Simulation summary

DFT-LDA gives HfZrPt<sub>4</sub>Ni<sub>2</sub> (space group I4/mmm) a volume of 14.5 Å³ per atom.

mBEEF gives CsWBr6 (space group R-3m) (+4.5% biaxial strain in the (0001) plane) a volume of 39.5 Å³ per atom.

r²SCAN predicts that Al<sub>2</sub>O<sub>3</sub> (aluminum(III) oxide) (space group P6<sub>3</sub>/mmc) has a volume of 9.0 Å³ per atom. In experiments on Al2O3 (R-3c), the volume is 8.47 Å³/atom (diffraction).

r²SCAN predicts that LaAuSe<sub>2</sub> (space group C2/m) (-3% biaxial strain in the (001) plane) has a volume of 29.6 Å³ per atom.

r²SCAN gives TlCdRhI6 (space group P312) a volume of 39.5 Å³ per atom.

r²SCAN+rVV10 predicts that CaNa<sub>2</sub>S<sub>2</sub> (space group P-3m1) has a volume of 22.4 Å³ per atom.

PET-MAD-S 1.6 (machine-learned potential) predicts that Hf<sub>2</sub>N<sub>2</sub>O (space group I4/mmm) has a volume of 17.4 Å³ per atom.

GGA-PBEsol predicts that AlGaN<sub>2</sub> (space group P-4m2) (2 + 2 superlattice) has a volume of 10.9 Å³ per atom.

r²SCAN gives Ti<sub>3</sub>GaB (space group Pm-3m) a volume of 15.2 Å³ per atom.

WC gives Rb<sub>3</sub>TeH (space group Pm-3m) a volume of 33.5 Å³ per atom.

vdW-DF2 predicts that BaCdOPo (space group P6<sub>3</sub>mc) (+2.25% biaxial strain in the (10-10) plane) has a volume of 33.5 Å³ per atom.

PET-MAD-S 1.6 (machine-learned potential) predicts that BaYPt<sub>2</sub> (space group Amm2) has a volume of 26.4 Å³ per atom.

r²SCAN gives chalcopyrite-ordered Ga<sub>2</sub>AsSb a volume of 25.6 Å³ per atom.

GGA-PBEsol gives ScSeO3Cl (space group P21/m) a volume of 17.2 Å³ per atom.

HSE gives Li2TlBiBr6 (space group R-3) a volume of 34.4 Å³ per atom.

AM05 gives Pd2ZnAl (space group Fm-3m) a volume of 13.8 Å³ per atom.

vdW-DF3-opt2 gives hexagonal-diamond germanium (space group P6<sub>3</sub>/mmc) (+1.2% biaxial strain in the (11-20) plane) a volume of 23.6 Å³ per atom. When unstrained Ge (Fd-3m) is measured, the volume is 22.63 Å³/atom (diffraction).

r²SCAN gives SrCu2Se2 (space group I4/mmm) a volume of 20.2 Å³ per atom.

CHGNet 0.3.0+D3(BJ) (machine-learned potential) predicts that ZnTe (zinc telluride) (space group F-43m) (-1.2% uniaxial strain along [110]) has a volume of 28.2 Å³ per atom. Experimentally, unstrained ZnTe (F-43m) has a volume of 28.22 Å³/atom (diffraction).

r²SCAN predicts that Sr<sub>3</sub>TaN<sub>3</sub> (space group Cmcm) has a volume of 20.1 Å³ per atom.

HSE predicts that VW<sub>2</sub>B<sub>2</sub> (space group P4/mbm) has a volume of 10.7 Å³ per atom.

DFT-LDA predicts that hexagonal lanthanum sesquioxide (space group P-3m1) (-0.75% uniaxial strain along [1-100]) has a volume of 15.5 Å³ per atom. When unstrained La2O3 (Ia-3) is measured, the volume is 18.62 Å³/atom (diffraction).

rVV10 gives MgCdAt<sub>4</sub> (space group I4<sub>1</sub>/a) a volume of 43.7 Å³ per atom.

HSE predicts that MoTiSiGe<sub>3</sub> (space group C2) (-1.5% biaxial strain in the (010) plane) has a volume of 14.7 Å³ per atom.

GGA-PBEsol predicts that Ba<sub>3</sub>Sn<sub>2</sub>O<sub>7</sub> (space group Cmmm) (+2% biaxial strain in the (001) plane) has a volume of 16.1 Å³ per atom.

HISS predicts that CaAl<sub>2</sub>S<sub>4</sub> (calcium thioaluminate) (space group I422) has a volume of 21.9 Å³ per atom.

SOGGA gives Cs<sub>4</sub>Ca<sub>2</sub>MgZnAs<sub>4</sub> (space group I-42m) a volume of 31.5 Å³ per atom.

GGA-PBEsol gives Lu2O2S (space group P-3m1) a volume of 15.1 Å³ per atom.

vdW-DF2 predicts that SrRuTeO<sub>6</sub> (space group P312) (at 10 GPa) has a volume of 13.7 Å³ per atom.

PET-MAD-S 1.6 (machine-learned potential) predicts that HfZrO4 (space group I-4m2) (-1.5% biaxial strain in the (001) plane) has a volume of 14.1 Å³ per atom.

SCAN+rVV10 predicts that intermetallic Ti2RuAgAl2 (space group P-6m2) has a volume of 15.1 Å³ per atom.

r²SCAN predicts that SiGe (space group P-4m2) (+2% uniaxial strain along [100]) has a volume of 21.6 Å³ per atom.